First-principles data

Compound  Space group  Functional  Remark  Volume [Å³ per atom]  observed
Ag2Cu4La2Sr  No. 38  DFT-r2SCAN  -  22.6  -
GaHK  No. 12  DFT-PBEsol  -  21.2  -
Ir2Ta  No. 141  DFT-PBEsol  -  15.0  -
BFe6Ga2  No. 189  DFT (LDA)  -  10.5  -
AlCu5Pt6  No. 65  EAM (force field)  doubtful: it relaxed to a cell whose proportions differ from the given one's by over 8%  13.2  -
Au3Mg2Ti  No. 123  PET-OMat-S (machine-learned potential)  -  17.8  -
Fe5PdPt4  No. 123  DFT-PBEsol  -  13.4  -
ordered CdS0.5Te0.5  No. 31  PET-OMAD-S+D3(BJ) (machine-learned potential)  -  28.1  -
BaCaO6Ti2  No. 99  DFT-r2SCAN  -  12.2  -
Al3CuNi2  No. 123  DFT-r2SCAN  -  12.1  -
AsPSb2Si2Zn2  No. 5  DFT-HSE06  -  23.7  -
AuLaPdSn2  No. 129  DFT-r2SCAN  -  23.5  -
Cl2OPt2  No. 141  DFT-PBEsol  -  20.4  -
GeMo6Nb6Pb2Si  No. 146  DFT-r2SCAN  -  16.9  -
BiInSb  No. 194  r2SCAN+rVV10  -  29.2  -
Al2Ca3Ge4  No. 12  DFT-PBEsol  -  21.7  -
CaLaY2C8  Imma  DFT-PBEsol  -  14.6  -
Br4InK3  No. 139  DFT-r2SCAN  -  36.2  -
AsBi6Sb2Sn3  No. 12  MACE-MPA-0 (machine-learned potential)  -  31.3  -
ordered GaSe0.5S0.5  No. 8  PET-MAD-S 1.6+D3(BJ) (machine-learned potential)  -  22.9  -
GaRhSe3  No. 11  HSE06+D3  -  22.9  -
ordered AlAs0.8P0.2  No. 82  DFT-r2SCAN  -  22.4  -
SbSc2  No. 129  PET-OMat-S (machine-learned potential)  -  23.4  volume 23.09 Å³/atom (293 K, diffraction)
Co2Ge2Nb  No. 139  SOGGA  -  13.4  -